Compound  Space group  Method  Remark  Total magnetic moment per atom [μB/atom]  measured
pyrite-type NiS2  Pa-3  rVV10  in its own antiferromagnetic order  0.00  -
EuCdGeS<sub>4</sub>  Ama2  r2SCAN+D3  in its own antiferromagnetic order  0.00  -
Heusler Co<sub>2</sub>FeGe  Fm-3m  optB88-vdW  -  1.39  net moment 1.44 μB/atom
trichromium silicide (Cr<sub>3</sub>Si)  Pm-3n  r2SCANh  in its own antiferromagnetic order  0.00  -
Cu4O3  I41/amd  revPBE+D3  in its own antiferromagnetic order  0.00  -
kamiokite (Fe<sub>2</sub>Mo<sub>3</sub>O<sub>8</sub>)  -  vdW-DF3-opt2  in its own antiferromagnetic order  0.00  -
Ba3NiTa2O9  P-3m1  RPBE  in its own antiferromagnetic order  0.00  -
spinel mercury chromium selenide  -  PBE+D3  D3 may have made this false  0.86  saturation moment per atom 0.806 μB (spinel)
BaMn<sub>2</sub>Sb<sub>2</sub>  I4/mmm  PBE0  in its own antiferromagnetic order  0.00  -
cubic Laves phase LuFe<sub>2</sub>  -  B3LYP  -  1.25  saturation moment per atom 0.967 μB
pentavanadium trisilicide (V<sub>5</sub>Si<sub>3</sub>)  I4/mcm  PBE0  -  0.00  -
monoclinic copper(II) fluoride  P2<sub>1</sub>/c  r2SCAN+U  in its own antiferromagnetic order  0.00  -
rocksalt chromium nitride  -  HSE06+D3  in its own antiferromagnetic order  0.00  -
barium nickel fluoride (BaNiF<sub>4</sub>)  Cmc2<sub>1</sub>  BLYP  in its own antiferromagnetic order  0.00  -
NiCO3  R-3c  r2SCAN+rVV10  in its own antiferromagnetic order  0.00  -
BaEu2ZnO5  Pnma  PBE+D3  -  1.33  -
C14 ScOs<sub>2</sub>  -  HSE06+D3  -  0.13  -
CuV2S4  Fd-3m  SCAN  -  0.43  -
hcp Tm  P63/mmc  LAK  4f moments left out  0.65  saturation moment per atom 7.1 μB (hcp)
Heusler Co<sub>2</sub>TiSn  Fm-3m  PBEsol  -  0.50  saturation moment per atom 0.5 μB (L2_1 Heusler)
h-holmium manganite  -  revPBE  4f moments left out  0.27  -
tetragonal cesium superoxide  -  RPBE  -  0.33  -
magnesium chromite (MgCr<sub>2</sub>O<sub>4</sub>)  Cmcm  PBE+D3  in its own antiferromagnetic order  0.00  -
GdRh  Pm-3m  r2SCANh  -  3.44  GdRh (phase not stated): saturation moment per atom 3.3 μB (4.2 K)
manganese tetraboride (MnB<sub>4</sub>)  P2<sub>1</sub>/c  r2SCANh  in its own antiferromagnetic order  0.00  -
thortveitite-type manganese pyrophosphate  -  PBE+D3  D3 may have made this false; in its own antiferromagnetic order  0.00  -
orthorhombic heptachromium tricarbide  -  revTPSS  -  0.00  -
beta-sodium ferrite  -  r2SCAN+D3  in its own antiferromagnetic order  0.00  NaFeO2 (R-3m): saturation moment per atom 1.25 μB (in a saturating field, pulsed-field magnetization to 25 T)
CeRhAs  Pnma  OFR2  -  0.00  -
double perovskite Sr<sub>2</sub>YbNbO<sub>6</sub>  -  r2SCAN+rVV10  -  0.10  -
spinel ZnCr2S4  Fd-3m  AM05  in its own antiferromagnetic order  0.00  saturation moment per atom 0.8571 μB (single crystal, in a saturating field, 1.5 K, pulsed-field magnetisation)
Eu2O2(SO4)  C2/c  RPBE  -  1.33  -